At the DFT (PBEsol) level, ordered Ga₀.₅Al₀.₅N (R3̄m) shows a theoretical band gap of 2.30 eV.
According to HSE06 hybrid DFT, vacancy-ordered double perovskite rubidium hexachlorostannate (+3% uniaxial strain along [110]) has a theoretical band gap of 3.83 eV. When unstrained Rb2SnCl6 (Fm-3m) is measured, the optical gap is 4.42 eV (powder, diffuse reflectance).
According to HSE06@PBE, MgNb2O6 (P-421m) (+2.25% uniaxial strain along [110]) has a theoretical band gap of 4.41 eV. As measured, unstrained MgNb2O6 (Pbcn) has an optical gap of 4.2 eV (single crystal, 15 K, optical absorption edge).
At the DFT-LDA level, the gold arsenide Au₃As (Pm3̄m) shows a theoretical band gap of 0.00 eV.
At the DFT (PBE) level, ordered Mg₀.₃₇₅Zn₀.₆₂₅O (P3m1) (P3m1 order with 25% unlike pairs) shows a theoretical band gap of 1.37 eV.
According to PBE0@PBE, the gallium aluminum nitride Ga₅AlN₆ (P3m1) has a theoretical band gap of 4.14 eV.
According to DFT (PBEsol), Ba2 O6 Sb1 Ta1 (P4/mmm) (at 8 GPa) has a theoretical band gap of 0.00 eV.
At the DFT-LDA level, ordered MoS₁.₂₅Se₀.₇₅ (P3m1) shows a theoretical band gap of 0.52 eV.
According to DFT (PBEsol), TiNbSiGe (Pmmm) has a theoretical band gap of 0.00 eV.
According to r2SCAN meta-GGA, intermetallic TaVRe (Imma) (-1% uniaxial strain along [001]) has a theoretical band gap of 0.00 eV.
According to DFT (PBEsol), the thorium nickel germanide ThNi₂Ge₂ (I4/mmm) (+0.75% biaxial strain in the (001) plane) has a theoretical band gap of 0.00 eV.
At the HSE06 hybrid DFT level, ZB indium arsenide (-3% biaxial strain in the (001) plane) shows a theoretical band gap of 0.46 eV. In experiments on unstrained InAs (zinc blende, F-43m), the band gap is 0.36 eV.
At the mBJ level, potassium yttrium tetrafluoride (R3̄m) (+3% shear strain between [0001] and [1-100]) shows a theoretical band gap of 9.17 eV.
According to HSEsol, the hafnium zirconium titanium oxide HfZr₂TiO₈ (Pmm2) has a theoretical band gap of 3.74 eV.
At the HSE06@PBE level, CaCH2O3Cl (C2/m) (+2% biaxial strain in the (001) plane) shows a theoretical band gap of 5.30 eV.
At the DFT (PBEsol) level, the indium gallium phosphide In₂GaP₃ (Imm2) shows a theoretical band gap of 0.81 eV.